Computed values

compound	symmetry	case	theory	computed band gap [eV]	measured
CuGaSeTe	Cc, monoclinic	-	hybrid DFT (HSE06)	1.31	CuGaSeTe (I-42d): band gap 1.5 eV (film, optical transmittance and reflectance)
intermetallic Al<sub>2</sub>Ir	Pmmm, orthorhombic	-	DFT (LDA)	0.00	-
MgZn<sub>2</sub>F<sub>6</sub> (magnesium zinc fluoride)	P-31m, trigonal	12 GPa	hybrid DFT (HSE06)	7.33	-
Ga<sub>2</sub>NP	Pmm2, orthorhombic	-	SCAN0	1.02	-